Crystal	Symmetry	System	Theory	Remark	Result	measured
V₇Cu	No. 139	-	r2SCAN	-	a 4.174 Å; cell parameter along the c axis 11.98 Å; volumetric mass density 6.686 g/cm³; ⟨d_NN⟩ 2.533 Å	-
MnFe₃	No. 187	-	r2SCAN	doubtful: it includes the strain energy of another functional's geometry	formation energy 0.60 eV atom⁻¹	-
InAl₃P₄	No. 38	ε_biax = -1% in the (100) plane	r2SCAN0	-	calculated E_g^dir 3.057 eV	-
NbAuIn	No. 194	-	r2SCAN	-	V/N 18.8 Å³ per atom	-
LiLa₂AuO₂Te₂	No. 115	at the lattice parameters of LiLa₂AuO₂Se₂	GW (G₀W₀@HSE06)	-	calculated bandgap 2.46 eV	-
Lu6TeO12	R-3	on the lattice of Bi6TeO12	HLE16	-	electron effective mass m* 1.52 m_e	-
NbPtSe2Te2	P-3m1	-	HLE17	-	calculated bandgap 0.00 eV	-
Pt₃In	No. 139	under uniaxial strain of +1.6% in the [110] direction	WC	-	calculated bandgap 0.00 eV	unstrained Pt3In (Cu3Au type, Pm-3m): band gap = 0 eV (a metal, no gap)
HgCd₅Se₃Te₃	No. 6	-	HSE06	-	formation energy -0.58 eV atom⁻¹	-
B2 VRu	-	starting from the P4/mmm structure	LDA	-	V/N 12.8 Å³ per atom	volume = 13.37 Å³/atom (diffraction)
SbSe₂	No. 205	-	r2SCAN+rVV10	doubtful: it includes the strain energy of another functional's geometry	formation energy -0.02 eV atom⁻¹	-
Ta5VIrSb	Pmm2	-	r2SCAN	-	bulk modulus B_0 219 GPa	-